Simulation summary

Crystal & Space group & System & Method & Remark & Result & measured \\
\hline
ordered Sn$_{0.25}$Si$_{0.5}$Ge$_{0.25}$O$_2$ & P2 & - & PBEsol & - & mean electronic relative permittivity 4.071; long-wavelength refractive index (mean over directions) 2.018 & - \\
wurtzite AlAs & P63mc & (10-10) surface, 10.4 Å film & LDA & doubtful: it includes the strain energy of another functional's geometry & surface energy 0.81 J/m2 & - \\
lead monoselenide & Cmcm & 2D sheet, 4-layer & HSE06@PBE & - & theoretical smallest direct gap 1.359 eV & bulk PbSe (rocksalt, Fm-3m): smallest direct gap = 0.29 eV (300 K) \\
Al2PAs & R3m & (11-20) surface, 5.9 Å film & r²SCAN+D4 & - & electron affinity 5.12 eV & - \\
Mg$_2$CdO$_3$ & Immm & (010)-oriented surface, 9.0 Å thick film & PBE0@PBE & - & theoretical smallest direct gap 3.945 eV & - \\
ordered PbS$_{0.5}$Se$_{0.5}$ & R$\bar{3}$m & neutral Li interstitial defect (Li$_{i}$), 28-atom cell, μ$_i$ = μ$_i$(pure element) & PBE+rVV10L & doubtful: it includes the strain energy of another functional's geometry & formation energy -0.13 eV & - \\
cesium dichloroiodate & R$\bar{3}$m & - & PBEsol & doubtful: it includes the strain energy of another functional's geometry & formation energy -1.26 eV/atom & formation enthalpy = -511 kJ/mol (powder, reaction calorimetry with aqueous silver nitrate) \\
Ca$_3$MgOF$_6$ & Pmn2$_1$ & - & PBEsol & - & energy of mixing from Mg4OF6 and Ca4OF6 in the P42/nmc structure 24.13 meV/atom & - \\
calcium bromide chloride & P2/m & - & LDA & doubtful: it includes the strain energy of another functional's geometry & energy of mixing from CaBr2 and CaCl2 in the Pnnm structure 4.827 meV/atom & - \\
dhcp Co & P63/mmc & (0001) surface, 13.9 Å film & r2SCAN & doubtful: it includes the strain energy of another functional's geometry & surface energy 2.25 J/m2 & Co (phase not stated): mean surface energy = 2.282 J/m² (high temperature, printed temperature unit doubtful) \\
high-pressure rhombohedral KO$_3$Cl & - & (11$\bar{2}$0)-oriented surface, 11.4 Å thick film & PBEsol & - & electron affinity 1.28 eV & - \\
iridium monosilicide & P2$_1$3 & neutral Ir on the Si site (Ir$_{Si}$), supercell size: 32 atoms, chemical potential limit: Ir-rich & LAK & doubtful: it includes the strain energy of another functional's geometry & formation energy 1.76 eV & - \\
TaMoC$_2$ & P$\bar{6}$m2 & (11$\bar{2}$0)-oriented surface, 5.9 Å thick film & PET-MAD-S 1.6 (machine-learned potential) & - & surface energy 3.25 J/m2 & - \\
ordered Sc$_{0.5}$Al$_{0.5}$N & R$\bar{3}$m & - & mBJ & - & theoretical widest gap near the Fermi level 1.775 eV; theoretical gap between filled and empty levels 1.775 eV & - \\
dithallium oxide & R$\bar{3}$m & 2D sheet, 4-layer & r²SCAN+rVV10 & - & electron effective mass 0.33 m_e & - \\
tin(II) oxide & Pmn2$_1$ & 2D sheet, thickness 1 layer & PBEsol+D3 & doubtful: it relaxed to a cell whose proportions differ from the given one's by over 8% & cleavage energy 0.54 J/m2 & - \\
Mg$_2$TiGeO$_6$ & R3 & neutral Ti on the Mg site (Ti$_{Mg}$) (site 2 of 2), 40-atom cell, μ$_i$ = μ$_i$(pure element) & SevenNet-0 (machine-learned potential) & - & formation energy 0.59 eV & - \\
TiSi$_2$O$_6$ & C222 & neutral Si on the Ti site (Si$_{Ti}$), 36 atoms per supercell & PBEsol & - & mean outward shift of the defect site's first shell of neighbours -0.162 Å; largest shift of a host atom 0.243 Å & - \\
rucklidgeite (PbBi$_2$Te$_4$) & - & 2D sheet, thickness 1 layer & rVV10 & - & hole mass (harmonic mean over directions) 0.811 m_e & - \\
ordered Ta$_{0.5}$Nb$_{0.5}$P$_2$ & Cm & neutral Nb on the Ta site (Nb$_{Ta}$), 36-atom cell, μ$_i$ = μ$_i$(pure element) & AM05 & doubtful: it includes the strain energy of another functional's geometry & formation energy -0.08 eV & - \\
ZrMoS$_4$ & P$\bar{6}$m2 & Ti substituting for Zr (Ti$_{Zr}$), substituted fraction x = 1/4 & PBE+D3(BJ) & - & density of states within about 0.4 eV of the Fermi level 0.191 states/eV per atom & - \\
InAlAsBi & R3m & Si substituting for As, 1 in 7 & r²SCAN+SOC & doubtful: it includes the strain energy of another functional's geometry & substitution energy 1.36 eV & - \\
zinc tin trioxide & C2/m & (001)-oriented surface, 17.4 Å thick film & PBE & - & theoretical smallest direct gap 1.466 eV & bulk ZnSnO3 (R-3): optical gap = 3.7 eV (at an unstated temperature, by optical absorption) \\
Na$_3$Li$_3$Cl$_4$I$_2$ & P2/m & (110)-oriented surface, 3.5 Å thick film & HSE06@PBE & - & theoretical band gap 4.63 eV & - \\
Zr2Ir & I4/mcm & - & r2SCAN & - & lattice constant a 6.504 Å; lattice constant c 5.787 Å & a = 6.51 Å (polycrystal, powder X-ray diffraction) \\
NaYBi & I4/mmm & (100)-oriented surface, 6.7 Å thick film & MACE-MPA-0 (machine-learned potential) & - & surface energy 0.64 J/m2 & - \\
ordered CdS$_{0.2}$Se$_{0.4}$Te$_{0.4}$ & Cm & - & PBE & - & mean distance from Cd to its 4 nearest neighbours 2.736 Å & - \\
Pb3GeSn2 & P3m1 & - & WC & - & density of states within about 0.2 eV of the Fermi level 0.215 states/eV per atom & - \\
tantalum(IV) carbide & - & film with its surfaces parallel to the (110) planes, ≈8 Å thick, Ta → Ti substitution at the outermost Ta sites & r2SCAN & - & work function 3.67 eV & - \\
ZrSiO4 & - & (001) film, about 8 Å thick, with Se for the outermost O & PBE & - & ionization potential 4.72 eV & - \\
BiSb$_3$Se$_3$Te$_3$ & Cm & neutral Sb on the Se site (Sb$_{Se}$) (next to 3 Sb), 30-atom cell, μ$_i$ = μ$_i$(pure element) & PET-OMat-S+D3(BJ) (machine-learned potential) & - & formation energy 0.66 eV & - \\
TiZr$_5$N$_6$ & P$\bar{6}$m2 & Nb substituting for Zr (Nb$_{Zr}$) (site 2 of 3), x_Nb = 20% & LDA & - & density of states within about 0.4 eV of the Fermi level 0.311 states/eV per atom & - \\